Calculated properties

Crystal  Space group  Method  Calculated Eg [eV]  measured
Ba(N3)2  C2/m, #12  r2SCAN  4.1  -
K4MgCl6  R-3c, #167  DD-r²SCANH  8.7  -
Cs2Ag2ZrTe4  C222, #21  HSE06  2.1  -
ZrNb2GeC2  P63/mmc  r2SCAN  0.0  -
fergusonite LaNbO4  -  DD-r²SCANH with spin-orbit coupling  6.1  optical gap = 4.35 eV (from a fit that allows for excitons, at an unstated temperature, by diffuse reflectance, on a powder)
Na2HfF6  P321, #150  HSE06  9.6  -
NaBa2As  R-3m, #166  HSE06  0.0  -
brannerite-type ZnV2O6  C2/m, #12  HSE06  3.7  band gap = 2.09 eV (powder, diffuse reflectance)